DFT results

According to LAK, Al$_5$GaP$_3$Sb$_3$ (Pmm2, #25) has a hole mass (harmonic mean over directions) of 0.270 m_e.

In the lab, MnN (theta-MnN, tetragonally distorted NaCl type, I4/mmm) shows an ordered moment of 3.3 μB (for Mn, 300 K, neutron powder diffraction). According to r²SCAN+rVV10, θ-MnN has a density of states within about 0.4 eV of the Fermi level of 0.305 states/eV per atom and a largest spin moment on one atom of 3.446 μB.

At the MS-PBEl level, N replacing C (NC) in WC-type MoC (1/18 substitution) (remark: doubtful: it includes the strain energy of another functional's geometry) shows a substitution energy of -1.05 eV.

At the r²SCAN level, Y substituting for Sr (site 1 of 2) in Sr2Bi2O7 (Imma) (1 in 8) shows a substitution energy of -2.54 eV.

At the r²SCAN+SOC level, PuRu$_2$Si$_2$ (plutonium ruthenium silicide) (I4/mmm, #139) shows a density of states within about 0.2 eV of the Fermi level of 0.847 states/eV per atom, a largest spin moment on one atom of 4.861 μB and a largest orbital moment on one atom, in size of 1.644 μB.

According to HSE, the (010) facet of Cs$_2$PdTe$_2$ (cesium palladium telluride) (Immm, #71) (16.4 Å thick film) has a calculated band gap of 1.07 eV.

At the rMS-RPBEl level, the (010) facet of MgCd$_2$Te$_3$ (magnesium cadmium telluride) (Cc, #9) (20.6 Å thick film) (remark: doubtful: it includes the strain energy of another functional's geometry) shows a surface energy of 0.21 J/m².

At the HISS level, the (001) facet of HoAu$_2$ intermetallic (I4/mmm, #139) (4.5 Å thick film) (remark: doubtful: it includes the strain energy of another functional's geometry) shows a surface energy of 1.19 J/m².

According to MACE-MPA-0 (machine-learned potential), La2Fe3CoAs2N2 (Cm) has a transverse speed of sound in a polycrystal of 2.586 km/s and an elastic Debye temperature of 352.3 K.

According to r²SCAN, Sr3Au3Al2 (P21/m) has a lattice constant a of 4.597 Å, a lattice constant b of 15.22 Å and a lattice constant c of 6.324 Å.

According to r²SCAN+SOC, the (11$\bar{2}$0) facet of V$_6$Mo intermetallic (R$\bar{3}$, #148) (16.7 Å thick film) has a work function of 4.16 eV.

According to r²SCAN+rVV10, Ba replacing Rb (BaRb) in Rb$_2$LiCrBr$_6$ (rubidium lithium chromium bromide) (P$\bar{3}$m1, #164) (1/6 substitution) has a net spin moment of the cell of 10 μB and a largest spin moment on one atom of 3.220 μB.

According to r²SCAN+rVV10, TiVAl2 (I4/mmm) has a density of states within about 0.4 eV of the Fermi level of 0.624 states/eV per atom.

According to GGA-PBEsol, neutral Zn on the Mg site (ZnMg) (site 2 of 2) in Zn$_4$Mg$_2$S$_5$Se (Cm, #8) (vs. pure elements, 36 atoms/cell) has a formation energy of 1.20 eV.

At the HSE level, In replacing Pb (InPb) (site 1 of 2) in LiScPb$_2$O$_6$ (lithium scandium lead oxide) (R3, #146) (doped with 7.14% indium) (remark: doubtful: the cells may be in different spin or electronic states, so their differences needn't come from the stated change) shows a calculated widest gap near the Fermi level of 1.653 eV and a calculated gap between filled and empty levels of 0.466 eV.

According to r²SCAN, neutral Pt on the vanadium site (Pt$_\text{V}$) (site 2 of 5) in V$_{12}$Pt$_3$As (vanadium platinum arsenide) (Pmmm, #47) (vs. pure elements, 32 atoms/cell) has a formation energy of -0.11 eV.